First-principles data

## WRuIrRh (space group Pmmm)
r2SCAN+rVV10 results
volume: 14 Å³/atom

## NiMgZn₅ (space group P4/mmm)
MACE-MPA-0 (machine-learned potential) results
volume: 16 Å³/atom

## wurtzite MgSe (space group P63mc), +0.75% uniaxial strain along [1-100]
ωB97X results
volume: 26 Å³/atom

## LuTaN₂ (space group P6₃/mmc)
TM results
volume: 12 Å³/atom

## Y₂CSe (space group P6₃/mmc)
r2SCAN+D3(BJ)-ATM+SOC results
volume: 20 Å³/atom

## ZrTi3Si4 (space group Cm), +1% uniaxial strain along [100]
PBEsol results
volume: 15 Å³/atom

## BaLaPd₂P₂ (space group P3̄m1), pressurized to 6 GPa
PBEsol results
volume: 21 Å³/atom

## β-Sn (space group I41/amd)
SevenNet-l3i5 (machine-learned potential) results
volume: 28 Å³/atom
lab value: volume 27.05 Å³/atom (diffraction)